Calculated properties

| compound | space group | system | method | remark | average volume per atom [Å3/atom] | expt. |
|---|---|---|---|---|---|---|
| HfSiTi | P4/nmm | - | PBEsol | - | 16.7 | - |
| C2Hf4MoN3 | I4mm | - | SevenNet-l3i5 (machine-learned potential) | - | 11.9 | - |
| In2AgAu3Sn3 | P3m1 | - | r2SCAN+rVV10 | - | 23.2 | - |
| Al2As5In6Sb3 | R3m | P = 4 GPa | SOGGA | - | 27.1 | - |
| Bi2In4PSb | I-4 | - | r²SCAN | - | 34.0 | - |
| Sn2Te5 | C2/m | - | PBEsol | - | 33.0 | - |
| CoCu3Ni4 | P2/m | ε_biax = +2% in the (001) plane | HISS | doubtful: the cells may be in different spin or electronic states, so their differences needn't come from the stated change | 12.3 | - |
| O5V2 | Pmma | - | r²SCAN | - | 11.3 | O5V2 (Pmmn): volume = 12.65 Å³/atom (diffraction) |
| LaPd3Ni2 | P6/mmm | - | MACE-MPA-0 (machine-learned potential) | - | 17.3 | - |
| SrCaMg2Cu4 | P4/mmm | -2% uniaxial strain along [100] | PET-OMAD-S (machine-learned potential) | - | 19.1 | - |
| Nb2S4Se2W | P-6m2 | - | r2SCAN+D3(BJ) | - | 20.2 | - |
| AuSbSn | P2_13 | - | PBEsol | - | 24.3 | - |